Computed values

[r2SCAN+D3] CsTi3Bi5 (P6/mmm): average volume per atom = 30.1 Å³ per atom
[revPBE+D3] rock-salt NaF (Fm-3m): average volume per atom = 12.6 Å³ per atom; vs experimental value: volume = 12.44 Å³/atom (303 K, diffraction)